| compound | symmetry | system | functional | remark | result | experimental value |
|---|---|---|---|---|---|---|
| tin bismuth sulfide (SnBiS) | C2/m | - | r2SCAN+rVV10 | - | formation energy per atom -0.21 eV per atom | - |
| yttrium scandium aluminum nitride (YScAl$_{4}$N$_{6}$) | Pm | -1.2% [001] uniaxial strain | PBEsol | - | largest Al–ligand distance in the first coordination shell 2.221 Å; ⟨ε$_{⊥}$⟩ 0.205 % | - |
| intermetallic MnFe$_{5}$Co$_{6}$ | Cmmm | - | PBEsol | doubtful | calculated density 9.035 g/cm^3; nearest-neighbor distance averaged over all atoms 2.435 Å; a-axis lattice constant 3.487 Å; length of lattice vector b 10.52 Å; c lattice constant 6.891 Å; average of the 12 shortest interatomic distances from the Co site 2.461 Å | - |
| vanadium tin germanide (VSnGe) | P3$_{1}$12 | - | MS1 | - | magnetic moment 0.32 μB/atom | - |
| ZnTaVO6 | Cm | - | HSE06 | - | a-axis lattice constant 9.566 Å; length of lattice vector b 3.684 Å; c lattice constant 6.513 Å; calculated density 6.162 g/cm^3; nearest-neighbor distance averaged over all atoms 1.802 Å; conventional unit-cell parameter β 112.6 ° | - |
| intermetallic V$_{5}$Zn$_{2}$Al | I4/mmm | - | PET-MAD-S 1.6 (machine-learned potential) | doubtful: the cell is unstable against strain in DFT | C$_{11}$ 150.5 GPa; C$_{12}$ 188.8 GPa; C$_{13}$ 108.4 GPa; C$_{33}$ 267.8 GPa; C$_{44}$ 95.50 GPa | - |
| Ag$_{2}$CdBr$_{2}$I$_{2}$ | P1 | - | PBEsol | - | K$_{0}$ 14 GPa | - |
| hcp Al | P63/mmc | - | EAM (force field) | - | cell volume per atom 17.0 Å3/atom | Al (Fm-3m): volume = 16.60 Å³/atom (diffraction) |
| cobalt chromium gallium oxide (Co$_{2}$CrGaO$_{6}$) | R3 | (0001) biaxial strain, ε = +1.6% | HSE03 | - | theoretical bandgap 2.53 eV | - |
| LuNb2Al4 | I4/mmm | +2% biaxial strain in the (001) plane | r2SCAN | - | out-of-plane strain normal to (001) -1.306 % | - |
| indium aluminum oxide (InAlO$_{3}$) | R3c | - | r2SCAN | - | hole effective mass (harmonic mean over directions) 2.735 m₀; Voigt–Reuss–Hill shear modulus 109.4 GPa; E$_{Hill}$ 275.5 GPa; C$_{11}$ 402.0 GPa; C$_{12}$ 163.7 GPa; C$_{13}$ 93.63 GPa | - |
| orthorhombic Ta3ReS6Se2 | Imm2 | - | rVV10 | - | cell volume per atom 20.2 Å3/atom | - |
| Ru2CuAl3 | P4/mmm | - | SevenNet-l3i5 (machine-learned potential) | - | lowest zone-center optical phonon frequency (negative if imaginary) 89.86 cm-1 | - |
| Zn$_{2}$SbFe$_{3}$O$_{8}$ | R-3m | - | r2SCAN | - | C$_{13}$ 111.2 GPa; C$_{33}$ 311.9 GPa; C$_{44}$ 57.94 GPa; maximum site-projected spin moment 3.733 μ_B; Voigt-Reuss-Hill Poisson ratio ν$_{VRH}$ 0.350; longitudinal wave speed c$_{L}$ in a polycrystal 6.444 km s⁻¹ | - |
| HfMo$_{2}$Se$_{4}$Te$_{2}$ | Cm | - | r2SCAN+rVV10 | - | average of the 6 shortest interatomic distances from the Hf site 2.714 Å | - |
| Zr3PdNiCuAl3 | P-6 | +0.75% biaxial strain in the (11-20) plane | HSE06 | - | cell volume per atom 16.8 Å3/atom | - |
| hafnium molybdenum nitride (HfMo$_{2}$N$_{2}$) | Immm | - | r2SCAN | - | Debye characteristic temperature from elastic data 433.4 K | - |
| intermetallic YbNiIn$_{2}$ | Cmcm | -3% [010] uniaxial strain | OFR2 | - | D(E) averaged from about 0.2 eV below to about 0.2 eV above E$_{F}$ 0.404 states/eV per atom | - |
| intermetallic HfNi$_{7}$ | P-6m2 | - | HSE06 | doubtful: the cell isn't fully relaxed | D(E) averaged from about 0.2 eV below to about 0.2 eV above E$_{F}$ 0.348 states/eV per atom; near-E$_{F}$ spin polarization -38.14 %; maximum site-projected spin moment 1.143 μ_B | - |
| HAlS2 | Pmn21 | - | rev-vdW-DF2 | doubtful | reflectivity at 589 nm 19.38 %; n(589 nm) 2.573; k at 589 nm 0.000 | - |
| intermetallic MnRh$_{2}$Ga | I4/mmm | - | r2SCAN | - | cell volume per atom 13.7 Å3/atom | - |
| Ba2ZnSeO6 | Fm-3m | - | HSE06 | doubtful | hole effective mass (harmonic mean over directions) 1.431 m₀ | - |
| C$_{12}$H$_{4}$F$_{4}$Br$_{2}$O$_{2}$ | P-1 | - | HSE06+D3(BJ) | doubtful | effective mass of electrons 2.27 m₀ | - |
| ordered MgSn$_{0.5}$Si$_{0.5}$As$_{2}$ | I-4 | (100) biaxial strain, ε = +1% | BLYP+D3(BJ) | - | effective mass of electrons 0.10 m₀ | - |
| Co4In3Ni3 | P3m1 | - | PET-OMat-S (machine-learned potential) | without LO-TO splitting | highest phonon wavenumber at q = 0 (without LO–TO splitting) 273 cm-1 | - |
| ordered Ga$_{0.25}$Al$_{0.75}$P$_{0.5}$Sb$_{0.5}$ | Amm2 | -2% [001] uniaxial strain | PBEsol | - | cell volume per atom 24.2 Å3/atom | - |
| intermetallic Pd$_{6}$NiBi | P4/mmm | -1% [001] uniaxial strain | HSE06 | - | magnetic moment 0.28 μB/atom | - |
| vanadium molybdenum nitride (VMoN$_{2}$) | Pmma | - | SCAN | - | D(E) averaged from about 0.2 eV below to about 0.2 eV above E$_{F}$ 0.483 states/eV per atom | - |
| C2H4O2SSe | Pc | at 3 GPa | r2SCAN+rVV10+SOC | - | effective mass of electrons 0.85 m₀ | - |
| K2NiF4-type rubidium tetrafluorozincate | I4/mmm | - | SG4 | - | hole effective mass (harmonic mean over directions) 1.297 m₀ | - |
| cadmium pyroniobate | C2/m | - | r2SCAN | doubtful | hole effective mass (harmonic mean over directions) 1.914 m₀ | - |
| cobalt tungsten fluoride (CoWF$_{6}$) | R-3 | - | HSE06 | - | theoretical bandgap 1.85 eV | - |